Calculations on AcBiO2Se (Cm, no. 8) (no spin) with r2SCAN meta-GGA yield a computed band gap of 2.17 eV.
Calculations on AgMoO2(AsO4) (P212121, no. 19) with HSE06 hybrid DFT yield a computed band gap of 3.00 eV.
With r2SCAN+rVV10, we obtain for BaN2 (barium pernitride) (I4/mmm, no. 139) a computed band gap of 0.00 eV.
With HSE06 hybrid DFT, we obtain for LaZnGaO4 (I-4, no. 82) a computed band gap of 4.67 eV.
With HSE06 hybrid DFT, we obtain for K3In5Se8 (P422, no. 89) a computed band gap of 2.47 eV.
Calculations on Sr2AsCl (I41/amd) with G0W0 with spin-orbit coupling yield a computed band gap of 2.46 eV.
Calculations on BaSnS3 (Pnma, no. 62) (start: r²SCAN) with GW (G0W0 from r2SCAN) yield a computed band gap of 1.97 eV.
With r2SCAN+rVV10, we obtain for TlGeClF2 (P21/m, no. 11) a computed band gap of 3.70 eV.
Calculations on RaAc2Sn3O10 (P4/mmm) with HSE06 hybrid DFT yield a computed band gap of 3.57 eV.
Calculations on SrGeO3 (Pm-3m) with DD-r2SCANH with spin-orbit coupling yield a computed band gap of 3.06 eV. In the lab, it shows a band gap of 2.7 eV (cubic perovskite).
With r2SCAN meta-GGA, we obtain for NaSbO3 (sodium antimonate) (Cmcm, no. 63) a computed band gap of 2.59 eV. In experiments on NaSbO3 (ilmenite, R-3), the band gap is 3.6 eV.
With r2SCAN+rVV10, we obtain for ordered NaBr0.5Cl2.5 (C2/m, no. 12) a computed band gap of 1.77 eV.